| crystal | symmetry | case | method | remark | result | measured |
|---|---|---|---|---|---|---|
| Ga | Cmcm | at 9 GPa | r2SCAN meta-GGA | without LO-TO splitting | highest zone-center phonon 232 cm-1 | Ga (Cmce) at ambient pressure: highest zone-centre phonon 246 cm⁻¹ (Raman scattering) |
| Al5GaN5P | P3m1, no. 156 | +3% biaxial strain in the (0001) plane, other dimensions held | HSE06 hybrid DFT | - | computed band gap 0.00 eV | - |
| HfS6TiZr | Cm, no. 8 | - | MACE-MPA-0+D3(BJ) (machine-learned potential) | without LO-TO splitting | highest zone-center phonon 343 cm-1 | - |
| AsMoP | C2/m, no. 12 | - | SOGGA | - | density of states within about 0.2 eV of the Fermi level 0.338 states/eV per atom | - |
| spinel GeNi2O4 | - | +2% biaxial strain in the (001) plane | rigid-ion Morse (force field) | - | energy relative to the unstrained cell 6.566 meV/atom; mean in-plane stress, positive in tension 5.009 GPa | - |
| Cd3Hg5S6Se2 | P3m1, no. 156 | - | DFT (PBEsol) | - | volume 25.9 Å³/atom | - |
| CaHg | Cmcm, no. 63 | - | r2SCAN meta-GGA | - | density of states within about 0.2 eV of the Fermi level 0.775 states/eV per atom; mean Fermi velocity 4.370 10⁵ m/s | - |
| SSn4Te3 | R-3m, no. 166 | -1% uniaxial strain along [11-20] | r2SCAN meta-GGA | - | volume 30.1 Å³/atom | - |
| W2GaSi3 | P4mm | - | PET-OMat-S (machine-learned potential) | - | formation energy -0.20 eV/atom | - |
| β-BW | Cmcm, no. 63 | +1% uniaxial strain along [001] | r2SCAN meta-GGA | without LO-TO splitting | highest zone-center phonon 646 cm-1 | - |
| Ni6SnV | P4/mmm, no. 123 | - | r2SCAN meta-GGA | without LO-TO splitting | highest zone-center phonon 293 cm-1 | - |
| PtScZn | P-62m, no. 189 | - | DFT (PBEsol) | without LO-TO splitting | highest zone-center phonon 231 cm-1 | - |
| AlGa4In2P7 | Imm2, no. 44 | - | TASK | - | hole mass (harmonic mean over directions) 0.327 m_e | - |
| In4Pt | Pm-3m, no. 221 | - | r2SCAN meta-GGA | - | volume 27.8 Å³/atom | - |
| Cu2GaInO4 | P2/m, no. 10 | - | DFT (PBEsol) | - | formation energy -1.27 eV/atom | - |
| CdHgS4Zn2 | R3m, no. 160 | -4.5% uniaxial strain along [11-20] | MACE-MPA-0 (machine-learned potential) | - | lowest optical phonon at the zone centre (negative if imaginary) 26.05 cm⁻¹ | - |